First-principles data

Q: What does vdW-DF3-opt2 give for CrSb2 (Pnnm)?
A: The spin moment of Cr is 2.54 μB.
In experiments on it, the ordered moment is 1.94 μB (marcasite/loellingite type, for Cr, 4 K, neutron diffraction).

Q: What does PBE+D3 give for Hg₂SO₄ (P2/c)?
A: The calculated least direct gap is 2.81 eV.

Task: estimate the B3LYP result for NdPO₄ (P2₁/c).
Answer: volume 12.7 Å³ per atom
When NdPO4 (P21/c) is measured, the volume is 12.14 Å³/atom (diffraction).

Q: What does rVV10 give for Tl-2212 (Tl₂Ba₂CaCu₂O₈)?
A: The net moment is 0.00 μB per atom.

Task: estimate the RPA result for rutile-type FeF₂ (geometry: r2SCAN+U) (remark: from ferromagnetic bcc Fe and F₂ molecules).
Answer: energy of formation -2.41 eV per atom
In the lab, it shows a formation enthalpy of -711.3 kJ/mol, or -2.457 eV/atom (298 K).

Q: What does GGA-PBEsol give for B2 HfCo (Pm3̄m)?
A: The lattice constant a is 3.109 Å.
Measurements on it find a = 3.165 Å (primitive cubic, powder, mechanically alloyed).

Task: estimate the PBE0 result for Cu₃PS₄ (Pmn2₁).
Answer: calculated band gap 3.19 eV

Q: What does B3LYP give for LuNi₂B₂C (I4/mmm)?
A: The lattice constant a is 3.511 Å and the lattice constant c is 10.416 Å.
In the lab, it shows a = 3.464, c = 10.631 Å (diffraction).

Q: What does HSE06+D3 give for cubic spinel CdIn₂O₄?
A: The volume is 13.6 Å³ per atom.
Experimentally, CdIn2O4 (Fd-3m) has a volume of 13.75 Å³/atom (diffraction).

Task: estimate the r2SCANh result for omeiite (OsAs2) (Pnnm) (on the r2SCAN structure).
Answer: calculated least direct gap 1.57 eV

Task: estimate the revPBE result for BiTaO₄ (Pnna).
Answer: energy of formation -2.07 eV per atom

Task: estimate the rev-vdW-DF2 result for CsCuS₆ (P1̄).
Answer: energy of formation -0.38 eV per atom

Q: What does DD-r2SCANH give for rutile TiO2 (P42/mnm) (on the r2SCAN structure)?
A: The calculated band gap is 3.45 eV.
When it is measured, the band gap is 3.0 eV (rutile).

Q: What does GGA-PBE give for BaY₂CuO₅ (Pnma)?
A: The spin moment of Cu is 0.54 μB.
Experiment gives it an ordered moment of 0.55 μB (orthorhombic Pnma, for Cu, neutron diffraction).

Task: estimate the G0W0@r2SCAN, plus r2SCAN's shift by spin-orbit coupling result for β-SrCN₂ (with r2SCAN cell and atomic positions).
Answer: calculated band gap 5.50 eV

Q: What does RPBE give for huebnerite MnWO₄?
A: The calculated least direct gap is 1.72 eV.

Q: What does GGA-PBEsol give for YFe3 (R-3m)?
A: The lattice constant a is 4.982 Å and the lattice constant c is 23.826 Å.
Measurements on it find a = 5.133, c = 24.6 Å (PuNi3 type).

Task: estimate the r2SCAN+D4 result for spinel-type K₂Cd(CN)₄.
Answer: calculated least direct gap 6.57 eV

Q: What does PET-MAD (a learned potential that was trained on r2SCAN), at its own relaxed structure and not DFT's give for OsGe₂ (C2/m)?
A: The energy of formation is -0.04 eV per atom.

Q: What does r2SCAN0 give for HfRh (Pm-3m)?
A: The energy of formation is -1.08 eV per atom.
In experiments on HfRh (Pm-3m), the formation enthalpy is -192 kJ/mol (give or take 0.023).

Task: estimate the rev-vdW-DF2 result for Mo₂S₃ (P2₁/m).
Answer: energy of formation -0.80 eV per atom
Experimentally, it has a formation enthalpy of -406.87 kJ/mol (298 K).

Task: estimate the vdW-DF-cx result for Co₃Sn₂S₂ (R3̄m).
Answer: energy of formation -0.42 eV per atom

Task: estimate the r²SCAN result for CsTa₃O₆(SeO₃)₂ (P3̄m1).
Answer: energy of formation -2.32 eV per atom

Task: estimate the B3LYP result for 1T-ZrSe2 (P-3m1) (remark: it relaxed far from the starting structure; without LO-TO splitting).
Answer: top optical phonon 251 cm⁻¹